First-principles data

| compound | symmetry | case | method | remark | result | expt. |
|---|---|---|---|---|---|---|
| LiCrS2 | C2/m | - | DFT-PBEsol | - | maximum site-projected spin moment 2.654 Bohr magnetons | LiCrS2 (P-3m1): ordered moment = 2.26 μB (powder, for Cr, neutron diffraction) |
| LiMnF3 | R-3c | - | DFT-PBE | not the ground state | maximum site-projected spin moment 4.588 Bohr magnetons; energy relative to the Pccn phase 10.26 meV per atom | - |
| MnCr2O4 | F-43m, no. 216 | (001)-plane biaxial strain: +2%, cell clamped out of plane | DFT-PBEsol | - | maximum site-projected spin moment 3.867 Bohr magnetons; elastic strain energy 10.28 meV per atom; half-trace of the in-plane stress tensor (compression negative) 7.591 GPa | - |
| V4HgO10 | C2/m, no. 12 | - | PBE+U | - | maximum site-projected spin moment 1.000 Bohr magnetons | - |
| Mn2Fe2V2O9 | P-3c1, no. 165 | - | PBE+U | - | maximum site-projected spin moment 4.560 Bohr magnetons | - |
| Ba2FeNbO6 | Fm-3m, no. 225 | - | DFT-r2SCAN | - | maximum site-projected spin moment 3.962 Bohr magnetons; energy relative to the P4/mmm phase -34.67 meV per atom | - |
| AuInCr4Se8 | F-43m, no. 216 | - | DFT-r2SCAN | - | maximum site-projected spin moment 2.881 Bohr magnetons | - |
| Mn3AgO4 | R-3c, no. 167 | - | PBE+U | - | maximum site-projected spin moment 4.410 Bohr magnetons | - |
| Ti3Ni12Al | P-6m2 | - | DFT-PBE | - | maximum site-projected spin moment 0.000 Bohr magnetons | - |
| NaCoCl3 | Cmcm, no. 63 | (001) biaxial strain, ε = -0.8% | DFT-PBEsol | - | maximum site-projected spin moment 2.461 Bohr magnetons | - |
| CuInF4 | R-3m, no. 166 | - | revTPSS | - | maximum site-projected spin moment 0.152 Bohr magnetons | - |
| VSeTe | - | 2D sheet, +2% uniaxial strain along the shortest lattice vector | r2SCAN+rVV10 | - | maximum site-projected spin moment 1.255 Bohr magnetons; elastic strain energy 2.824 meV per atom; in-plane uniaxial stress (+ tensile, − compressive) 1.284 N/m | - |
| cubic elpasolite Rb2KCrF6 | - | - | DFT-r2SCAN | - | maximum site-projected spin moment 2.858 Bohr magnetons | - |
| shandite-type Co3Sn2S2 | - | (0001) biaxial strain, ε = +1% | DFT-HSE06 | - | maximum site-projected spin moment 0.534 Bohr magnetons | unstrained Co3Sn2S2 (rhombohedral shandite, R-3m): ordered moment = 0.3 μB (for Co, earlier transport measurements as cited) |
| LiFeSe2O8 | C2/m, no. 12 | - | DFT-r2SCAN | - | maximum site-projected spin moment 4.170 Bohr magnetons | - |
| MgFe2O4 | I41/amd, no. 141 | - | DFT-r2SCAN | - | maximum site-projected spin moment 4.083 Bohr magnetons | MgFe2O4 (spinel, Fd-3m): ordered moment = 3.89 μB (for Fe, Fe3+ on tetrahedral A site, 14 mol% Mg on A sites, neutron diffraction) |
| SrCoB3O7 | Cmme, no. 67 | - | DFT-r2SCAN | - | maximum site-projected spin moment 3.050 Bohr magnetons | - |
| Mn2SeTe | R-3m | - | DFT-PBEsol | - | maximum site-projected spin moment 3.991 Bohr magnetons | - |
| Li2FeO3 | Cmc21, no. 36 | - | LDA+U | - | maximum site-projected spin moment 3.327 Bohr magnetons | - |
| Ca2CrO3F | P4/nmm, no. 129 | - | DFT-r2SCAN | - | maximum site-projected spin moment 2.730 Bohr magnetons | - |
| ScFeTa2O8 | Imm2, no. 44 | - | DFT-PBE | - | maximum site-projected spin moment 4.012 Bohr magnetons | - |
| YFe4Ni3O12 | Im-3, no. 204 | - | PBE+U | - | maximum site-projected spin moment 4.220 Bohr magnetons | - |
| EuOs4Pb12 | Im-3, no. 204 | - | PBE+U | - | maximum site-projected spin moment 6.770 Bohr magnetons | - |
| Cu3CrF6 | I4/mmm | - | DFT-r2SCAN | - | maximum site-projected spin moment 2.960 Bohr magnetons | - |